Calculated properties

[HSE06] Ni2AuGa (P4/mmm): C13 = 150.6 GPa, C33 = 238.5 GPa, C44 = 107.4 GPa, Poisson's ratio (Voigt–Reuss–Hill average) = 0.314, longitudinal wave velocity of the polycrystalline aggregate = 4.751 km/s, vt (polycrystal) = 2.476 km/s
[AM05] Hf6Nb2VIn3 (Cmmm) (remark: doubtful: it includes the strain energy of another functional's geometry): enthalpy of formation = -0.1 eV per atom
[GW (G0W0 from r²SCAN)] ordered SnMgS1.5Se0.5 (Pmm2): calculated electronic band gap = 1.0 eV
[r²SCAN+D3(BJ)-ATM] BeCd3S4 (P-43m), +1% biaxial strain in the (001) plane: static εr = 9
[PBEsol] Mg2Cd3Te5 (R3m), -1% biaxial strain in the (10-10) plane (remark: without LO-TO splitting): highest optical phonon frequency at Γ = 273 cm⁻¹
[PBEsol+SOC] MnOsAl (P4/nmm), +1% uniaxial strain along [100]: calculated electronic band gap = 0.0 eV
[PBEsol] AgLiIn2Se4 (I-4) (remark: without LO-TO splitting): highest optical phonon frequency at Γ = 334 cm⁻¹
[r2SCAN] Ta2NbC2Si (I4mm): calculated density = 9.954 g/cm3, average nearest-neighbor distance ⟨dNN⟩ = 2.262 angstrom, unit-cell parameter a = 3.082 angstrom, lattice constant c = 17.80 angstrom, mean bond length between the Nb site and its 5 nearest neighbours = 2.196 angstrom
[r2SCAN] Cu3Au-type HfPt3, (001) plane strained biaxially by -2.25%, remaining dimensions unchanged: N(E) within ~0.2 eV of EF = 0.056 states/eV per atom, strain energy per atom = 31.09 meV atom⁻¹, ⟨σ∥⟩ (tension positive) = -14.60 GPa
[PBEsol] HfAuCu4 (F-43m), external pressure of 4 GPa (remark: without LO-TO splitting): highest optical phonon frequency at Γ = 361 cm⁻¹
[MACE-MPA-0+D3(BJ) (machine-learned potential)] InGa5P6 (P3m1): lowest q = 0 optical phonon frequency ν_opt (minus sign if imaginary) = 41.00 cm⁻¹
[HISS] Ta3Mn3Ir3Al2Tl (Imm2), ε_biax = -0.75% in the (001) plane: calculated smallest valence-to-conduction band gap at the same k-point = 1.694 eV, strain energy per atom = 2.315 meV atom⁻¹, ⟨σ∥⟩ (tension positive) = -3.380 GPa
[r²SCAN+D3(BJ)] ZnLa2 (P4/mmm): atomic volume = 29 A^3/atom
[SG4] Ba4Ir2Pt2C3N (Fmmm): enthalpy of formation = -0.2 eV per atom
[rev-vdW-DF2] Sc6Ga2O (Fm-3m), on the lattice of Sc6Al2O: N(E) within ~0.2 eV of EF = 1.061 states/eV per atom
[r²SCAN+D3(BJ)] 2H-vanadium disulfide (remark: without LO-TO splitting): highest optical phonon frequency at Γ = 445 cm⁻¹ [experiment: VS2 (P-3m1): highest zone-centre phonon = 390 cm⁻¹ (powder, 5 K, far-infrared absorption in a CsI pellet)]
[HSE06] ordered ZnS0.75Se0.25 (P-4m2), external pressure of 8 GPa: calculated smallest valence-to-conduction band gap at the same k-point = 3.343 eV
[SCAN+rVV10] PdCuIn4 (I422): atomic volume = 19 A^3/atom
[PBEsol+SOC] Pd2PtCu (P4/mmm), using the Pd2PtAu cell parameters: N(E) within ~0.2 eV of EF = 1.403 states/eV per atom, average vF = 2.466 10⁵ m/s
[PBEsol] chalcopyrite CuBS2, ε_biax = +3% in the (110) plane: atomic volume = 14 A^3/atom
[PBEsol] YNi2In4 (I4/mmm): bulk elastic modulus = 91 GPa
[PET-OMat-S (machine-learned potential)] TaNi2Si2 (I4/mmm): bulk elastic modulus = 198 GPa
[PET-OMAD-S (machine-learned potential)] ordered In0.5Ga0.25Al0.25P (Pm), uniaxially strained by -3% along [010], zero transverse strain: lowest q = 0 optical phonon frequency ν_opt (minus sign if imaginary) = 44.41 cm⁻¹
[PBEsol] Ba2Hg3Ga (Pmm2): lowest q = 0 optical phonon frequency ν_opt (minus sign if imaginary) = 42.46 cm⁻¹
[HSE06] Pt3CuAl2 (P4/mmm), using the Rh3CuAl2 cell parameters: calculated electronic band gap = 0.0 eV
[PET-OMAD-S (machine-learned potential)] ordered Hg0.5Cd0.5S0.5Te0.5 (R3m): G_VRH = 12.38 GPa, E_Hill = 34.07 GPa, C11 = 67.36 GPa, C12 = 35.32 GPa, C13 = 31.81 GPa, C33 = 80.35 GPa
[N12] CsKPdH2 (R3m) (remark: without LO-TO splitting): highest optical phonon frequency at Γ = 1717 cm⁻¹
[PBEsol+SOC] FrLi3S2 (P-3m1), ε_biax = +2% in the (10-10) plane: atomic volume = 33 A^3/atom
[DD-r²SCANH] Na3Sr3AsSb2 (P-62m): calculated electronic band gap = 2.1 eV
[HSE12s] PtAl (P4/nmm): calculated electronic band gap = 0.0 eV [experiment: PtAl (P213): band gap = 0 eV (a metal, no gap)]
[HSE06] W2IrNi (P4/mmm) (remark: without LO-TO splitting): highest optical phonon frequency at Γ = 230 cm⁻¹
[PBEsol] HfV4 (C2/m), using the HfNb4 cell parameters (remark: without LO-TO splitting): highest optical phonon frequency at Γ = 187 cm⁻¹